formula; space group; system; theory; remark; result; observed
CsHBr2; No. 140; -; LDA; -; lowest Γ-point phonon frequency excluding acoustic modes (imaginary reported as negative) 23.27 1/cm; -
CdPt4PdSb; No. 123; -; TM; -; formation energy -0.29 eV per atom; -
SrY3Mg4; No. 123; on the lattice of SrCa3Mg4; PET-OMat-S (machine-learned potential); -; K_0 25 GPa; -
PtCoGeSi; No. 99; on the lattice of PtTiGeSi; r2SCAN+SOC; -; net spin moment 0.21 μB per atom; -
RaPbCl6; No. 148; -; PET-MAD-S 1.6 (machine-learned potential); without LO-TO splitting; top zone-centre optical mode 274 1/cm; -
spinel ZnGa2O4; Fd-3m; +0.8% uniaxial strain along [001]; PBEsol; doubtful; directional harmonic mean hole mass ⟨1/m_h*⟩⁻¹ 1.617 mₑ; -
Mg3CdIr4Rh4Al4; P-43m; -; PBEsol; -; formation energy -0.64 eV per atom; -
PdTe; No. 186; -; r2SCAN; -; "DOS within ~0.2 eV of E_F 0.817 states/eV per atom; Fermi-surface average of v_F 5.576 10⁵ m/s; total-energy difference E − E_P63/mmc 201.4 meV per atom"; -
Co3PtCu4; No. 10; -; PET-OMat-S (machine-learned potential); -; formation energy 0.07 eV per atom; -
In2Al5As6Sb; No. 160; -; r2SCAN; -; cell volume per atom 25.2 Å³/atom; -
B2 NiMn; Pm-3m; +2% uniaxial strain along [001]; PBEsol+DMFT; -; "maximum PM-phase persistent d-shell moment 3.533 μ_B; largest instantaneous d-shell magnetic moment 3.685 μ_B"; -
SnV2S5Te; No. 156; +1.5% biaxial strain in the (0001) plane, other dimensions held; r2SCAN; -; net spin moment 0.22 μB per atom; -
GeHfO3; P4mm; -; HSE06; -; "density 7.325 g/cc; cell length c 4.210 Å"; -
TlBi; No. 87; -; AM05; -; calculated electronic band gap 0.00 eV; -
Cd8SeS3Te4; C2; on the lattice of Hg8SeS3Te4; r2SCAN; -; directional harmonic mean hole mass ⟨1/m_h*⟩⁻¹ 0.264 mₑ; -
CsGaSe3; No. 9; +4.5% shear strain between [100] and [010]; r2SCAN; -; calculated minimum direct band gap 2.172 eV; unstrained CsGaSe3 (monoclinic, one-dimensional chains with diselenide units, P21/c): band gap = 2.17 eV (powder, UV/vis diffuse reflectance)
TiTa2Mo; No. 216; -; r2SCAN; -; "polycrystalline longitudinal elastic wave velocity v_l 4.542 km s⁻¹; speed of sound (shear waves, polycrystal) 1.960 km s⁻¹; Debye temperature derived from elastic moduli 256.3 K"; -
In3AlAs4; R-3m; -; HSE06; doubtful: it includes the strain energy of another functional's geometry; formation energy -0.13 eV per atom; -
TiTaIrRu5; Pmm2; on the lattice of TiTaIrCo5; r2SCAN; -; "DOS within ~0.2 eV of E_F 0.873 states/eV per atom; Voigt–Reuss–Hill shear modulus 231.0 GPa; aggregate Young's modulus Y (VRH) 614.5 GPa; ν (Hill average) 0.330; polycrystalline longitudinal elastic wave velocity v_l 7.529 km s⁻¹; speed of sound (shear waves, polycrystal) 3.793 km s⁻¹"; -
TaCo6Ag5; No. 65; -; r2SCAN; -; "spin polarization around the Fermi energy -36.53 %; largest atomic spin magnetic moment 1.868 μ_B"; -
C29H23OP; Cc; at 0.5 GPa; rVV10; -; "cell length a 15.47 Å; b-axis lattice constant 9.486 Å; cell length c 14.91 Å; density 1.333 g/cc; average nearest-neighbor distance 1.150 Å; d_min(O–first shell) 1.513 Å"; C29H23OP (Cc): a = 15.88, b = 9.954, c = 15.133 Å (single crystal, 273 K, single-crystal X-ray diffraction, on the paper's own axes)
LuIn2; No. 191; -; PBEsol; -; K_0 68 GPa; -
Ba2SrCaTe4; No. 10; -; TPSSh; -; cell volume per atom 39.3 Å³/atom; -
BaP2O6; No. 15; -; SevenNet-0 (machine-learned potential); -; lowest Γ-point phonon frequency excluding acoustic modes (imaginary reported as negative) 66.91 1/cm; -
CsBaTeF; No. 129; -; RS-DDH; -; calculated minimum direct band gap 2.509 eV; -
MnGeTe4; No. 12; -; PBEsol; -; "DOS within ~0.2 eV of E_F 0.587 states/eV per atom; spin polarization around the Fermi energy 6.84 %; largest atomic spin magnetic moment 3.471 μ_B"; -
Pd3Cd; No. 194; -; HSE06; -; formation energy -0.38 eV per atom; -
Lu2C; No. 166; -; r2SCAN; -; K_0 78 GPa; -
cubic CsPbBr3; Pm-3m; +1% uniaxial strain along [110], other dimensions held; SCAN; -; electron effective mass m* 0.22 mₑ; -
Sc2FeAl4Si2; No. 139; -; HSE06; -; K_0 107 GPa; -
ZnI2; -; atomically thin sheet; r2SCAN; -; "average nearest-neighbor distance 2.852 Å; geometric thickness (center to center of the outermost atoms) 3.238 Å; cell length a 4.066 Å; average Zn-site bond length (6 nearest neighbors) 2.852 Å"; -
RhCu3Al4; No. 123; -; r2SCAN; -; "density 6.407 g/cc; average nearest-neighbor distance 2.557 Å; cell length a 2.996 Å; cell length c 11.60 Å; average Rh-site bond length (8 nearest neighbors) 2.569 Å"; -